Simulation summary

Task: estimate the DFT-PBEsol result for orthorhombic ZrGe2O (Cmmm).
Answer: near-Fermi-level density of states (DOS, window half-width ≈ 0.2 eV) 0.301 states/eV per atom

Task: estimate the PBE+D3 result for trigonal ordered GaTe0.5Se0.5 (P-3m1) ((0001) biaxial strain, ε = +1%).
Answer: theoretical band gap 0.21 eV
Measurements on GaTe0.5Se0.5 (alloy, monoclinic, C2/m) find a band gap of 1.8 eV (nanostructure, photoluminescence).

Task: estimate the HSE06@PBE result for cubic BaSrZr2O6 (Fm-3m) (under 8 GPa).
Answer: theoretical lowest direct band-gap energy E_dir 5.242 eV

Task: estimate the DFT-PBEsol result for rhombohedral ordered Zr0.5Ti0.5N (R-3m).
Answer: atomic volume 10.6 Å^3/atom

Task: estimate the rVV10 result for MoSeTe (P-6m2).
Answer: hole effective mass (harmonic mean over directions) 1.025 m₀, isotropic shear modulus μ (Hill approximation) 28.94 GPa, E_Hill 71.51 GPa, elastic stiffness constant C11 136.7 GPa and elastic stiffness constant C12 35.12 GPa

Task: estimate the vdW-DF-cx result for monoclinic HfO2 ((001) biaxial strain, ε = -2.25%).
Answer: me* 1.35 m₀

Task: estimate the CHGNet 0.3.0 (machine-learned potential) result for Ge3Si3N8 (Cc) (+2% biaxial strain in the (001) plane).
Answer: atomic volume 12.0 Å^3/atom

Task: estimate the DFT-PBE result for orthorhombic Co5Pd3Si2Ge2 (Pmm2) (under 4.5 GPa).
Answer: net magnetization 0.14 Bohr magnetons per atom

Task: estimate the DFT-PBEsol result for rhombohedral ordered AlP0.5As0.5 (R3m) (under 3 GPa).
Answer: lattice parameter a 3.895 Å, unit-cell edge length c 19.09 Å, crystal density 3.174 g/cm³, average nearest-neighbour interatomic distance 2.365 Å, d_min(P–first shell) 2.344 Å and maximum first-shell bond length around phosphorus 2.367 Å

Q: What does vdW-DF-C09 give for orthorhombic NiCu2Al3 (Fmm2)?
A: The near-Fermi-level density of states (DOS, window half-width ≈ 0.2 eV) is 0.441 states/eV per atom.

Q: What does DFT (LDA) give for rhombohedral TiIrO3 (R3) (remark: doubtful: it includes the strain energy of another functional's geometry)?
A: The ΔEf is -1.96 eV per atom.

Q: What does PET-MAD-S 1.6 (machine-learned potential) give for trigonal Si3Ge2Sn (P3m1) ((0001) biaxial strain, ε = -0.5%) (remark: without LO-TO splitting)?
A: The top zone-centre optical mode is 473 1/cm.

Task: estimate the DFT-PBEsol result for trigonal ordered In0.5Al0.5Sb (P3m1).
Answer: atomic volume 31.9 Å^3/atom

Task: estimate the PET-OMAD-S (machine-learned potential) result for Ga2NAs (P3m1).
Answer: atomic volume 16.7 Å^3/atom

Task: estimate the PET-OMat-S (machine-learned potential) result for orthorhombic MnCo2Pt (Pmm2).
Answer: ΔEf -0.08 eV per atom

Task: estimate the Stillinger-Weber (force field) result for orthorhombic CdZn3S2Te2 (Cmm2) (uniaxial strain ∥ [001]: +1%).
Answer: atomic volume 25.4 Å^3/atom

Task: estimate the rev-vdW-DF2 result for rhombohedral Zr2CN (R-3m) ((0001) biaxial strain, ε = -0.5%).
Answer: near-Fermi-level density of states (DOS, window half-width ≈ 0.2 eV) 0.254 states/eV per atom and mean Fermi speed 8.112 10⁵ m/s

Task: estimate the DFT-PBE result for MgO (Fm-3m) (+1.2% biaxial strain in the (111) plane).
Answer: atomic volume 9.8 Å^3/atom
When unstrained MgO (Fm-3m) is measured, the volume is 9.34 Å³/atom (diffraction).

Task: estimate the rev-vdW-DF2 result for orthorhombic ordered W0.75Mo0.25Se2 (Pmm2) (uniaxial strain ∥ [100]: -1.6%).
Answer: lattice parameter a 3.249 Å, lattice parameter b 13.11 Å, unit-cell edge length c 5.739 Å, crystal density 8.688 g/cm³, average nearest-neighbour interatomic distance 2.536 Å and d_min(Mo–first shell) 2.532 Å

Q: What does DFT (LDA) give for trigonal ordered MoS0.5Te1.5 (P3m1) ((0001) biaxial strain, ε = -2%)?
A: The theoretical lowest direct band-gap energy E_dir is 0.724 eV.

Task: estimate the DFT-PBE result for cubic TiSiO4 (F-43m) ((001) biaxial strain, ε = -1.5%).
Answer: atomic volume 20.8 Å^3/atom

Task: estimate the DFT (LDA) result for tetragonal TaHfN2 (P4/mmm).
Answer: theoretical band gap 0.00 eV

Q: What does PBE0@PBE give for monoclinic K6Si2O7 (P21/c) (under 8 GPa)?
A: The theoretical band gap is 6.87 eV.

Q: What does DFT-PBEsol give for rock-salt BaSe (Fm-3m)?
A: The theoretical band gap is 1.77 eV.
When BaSe (Fm-3m) is measured, the band gap is 3.42 eV (NaCl type, single crystal, 2 K, indirect, X conduction band to Gamma valence band).

Task: estimate the HSE06@PBE result for orthorhombic AlBN2 (Amm2) (under 1 GPa).
Answer: theoretical band gap 4.46 eV

Q: What does SevenNet-0 (machine-learned potential) give for monoclinic In3Ga3As5Sb (Pm)?
A: The atomic volume is 27.7 Å^3/atom.

Task: estimate the DFT-PBE result for monoclinic SnGeSi2O8 (C2/m).
Answer: ΔEf -1.91 eV per atom

Task: estimate the DFT-PBEsol result for ScCu2InO4 (C2/m) (+1% biaxial strain in the (010) plane) (remark: doubtful).
Answer: hole effective mass (harmonic mean over directions) 4.255 m₀

Task: estimate the DFT-PBEsol result for trigonal Ga2AlAs3 (P3m1) ((0001) biaxial strain, ε = +2.4%).
Answer: me* 0.04 m₀

Task: estimate the DFT-PBEsol result for orthorhombic Al3NP2 (C222) (uniaxial strain ∥ [100]: +2%).
Answer: lattice parameter a 5.195 Å, lattice parameter b 15.06 Å, unit-cell edge length c 5.076 Å, crystal density 2.624 g/cm³, average nearest-neighbour interatomic distance 2.099 Å and d_min(P–first shell) 2.302 Å

Q: What does DFT (LDA) give for rock-salt ZrC?
A: The atomic volume is 12.4 Å^3/atom.
Measurements on it find a volume of 12.98 Å³/atom (298 K, diffraction).

Q: What does RPBE give for cubic CaTiO3 (Pm-3m) (fixed SrTiO3 cell)?
A: The theoretical band gap is 1.83 eV.
Measurements on unstrained CaTiO3 (Pnma) find a band gap of 3.24 eV (powder, diffuse reflectance).